Simulation summary

InGa3Te3S (P3m1) was studied in r²SCAN+D3(BJ), where its volume equals 29.5 Å3/atom.
ordered InTe0.5Se0.5 (#8) was studied in optB88-vdW (remark: doubtful: it relaxed to a cell whose proportions differ from the given one's by over 8%), where its volume equals 31.3 Å3/atom.
NiAgCu2 (#10) was studied in PET-OMat-S (machine-learned potential), where its volume equals 13.0 Å3/atom.
Within DFT (PBEsol), wurtzite cadmium monosulfide (#186) is found to have a volume of 24.9 Å3/atom. Experimentally, CdS (P63mc) has a volume of 25.12 Å³/atom (diffraction).
hexagonal close-packed elemental ruthenium (-1.5% [0001] uniaxial strain) was studied in MACE-MPA-0 (machine-learned potential), where its volume equals 13.8 Å3/atom. In the lab, unstrained Ru (P63/mmc) shows a volume of 13.57 Å³/atom (diffraction).
InAlBAs3 (#8) was studied in PET-OMAD-S (machine-learned potential), where its volume equals 20.9 Å3/atom.
Within DFT (PBEsol), AlB3P2As2 (P3m1) (+1% biaxial strain in the (0001) plane) is found to have a volume of 14.6 Å3/atom.
InAl4P2Sb3 (R3m) was studied in PET-OMat-S (machine-learned potential), where its volume equals 27.3 Å3/atom.
ordered Mg0.75Zn0.25S (#121) was studied in DFT (PBEsol), where its volume equals 21.7 Å3/atom.
Within Tersoff (force field), GeSi2 (#141) (+2% [100] uniaxial strain) is found to have a volume of 21.1 Å3/atom.
CsKCu2Cd2S4 (#35) was studied in DFT (LDA), where its volume equals 23.1 Å3/atom.
Within hybrid DFT (HSE06), Y2NBi (#129) (biaxially strained by -2% in the (110) plane) is found to have a volume of 22.4 Å3/atom.
NbW2VC4 (#35) was studied in r²SCAN+SOC, where its volume equals 10.4 Å3/atom.
InSiTe2S (#5) (0.5 GPa) was studied in r²SCAN+D3(BJ), where its volume equals 27.8 Å3/atom.
ordered In0.2Al0.8N (#44) (biaxially strained by -1% in the (001) plane) was studied in PET-MAD-S 1.6 (machine-learned potential), where its volume equals 11.2 Å3/atom.
Within DFT (PBEsol), W2Pt (#140) is found to have a volume of 16.1 Å3/atom.
Within PET-OMat-S (machine-learned potential), TlCu2InCl6 (#148) (2 GPa) is found to have a volume of 25.9 Å3/atom.
Within HSE12s+SOC, Ba2TlSbO6 (#87) (8 GPa) is found to have a volume of 13.8 Å3/atom.
Cd5ZnSeS3Te2 (#8) (biaxially strained by -2% in the (010) plane) was studied in Stillinger-Weber (force field), where its volume equals 26.6 Å3/atom.
Within HSEsol, VNi2Si2 (#139) is found to have a volume of 11.9 Å3/atom.
H4NBr phase III was studied in SevenNet-l3i5+D3(BJ) (machine-learned potential), where its volume equals 11.0 Å3/atom. Measurements on it find a volume of 11.70 Å³/atom (diffraction).
Na2HfBr2I4 (C2/m) was studied in hybrid DFT (HSE06), where its volume equals 40.8 Å3/atom.
Within r²SCAN+SOC, CaZnGa2Al (#119) (biaxially strained by -1.5% in the (001) plane) is found to have a volume of 18.6 Å3/atom.
Ca4SeTe3 (Cmmm) (+1.5% uniaxial strain along [010]) was studied in DFT (r2SCAN), where its volume equals 31.2 Å3/atom.